Calculated properties

TiSe (P-6m2) by HSE06 => average volume per atom 16.7 Å3/atom [experiment: TiSe (P63/mmc): volume 17.06 Å³/atom (diffraction)]
tetragonal Hf2Pt2SbTl (I-42d) by PBEsol => frequency of the lowest Γ-point optical mode (negative values denote imaginary frequencies) 77.17 1/cm
orthorhombic AgAl3 (Pmmm) by rev-vdW-DF2 => average volume per atom 16.7 Å3/atom
orthorhombic Ni4SnY (Cmmm) by PBEsol => formation energy from the elements -0.42 eV atom⁻¹
tetragonal PtV (P4/mmm), biaxial ε∥ = +4.5%, (100) plane by HSE06 => average volume per atom 14.9 Å3/atom [experiment: unstrained PtV (P4/mmm): volume 14.08 Å³/atom (diffraction)]
tetragonal germanium phosphide by HSE06+D3(BJ) (remark: doubtful: it includes the strain energy of another functional's geometry) => relative total energy (P-3m1 phase taken as zero) 16.15 meV atom⁻¹
tetragonal beryllium sulfide (P4_2/mnm) by GW (G₀W₀@r²SCAN) => theoretical bandgap 4.99 eV [experiment: BeS (F-43m): band gap 5.5 eV]
Cu3VS2Te2 (Cmm2) by r2SCAN => theoretical bandgap 0.69 eV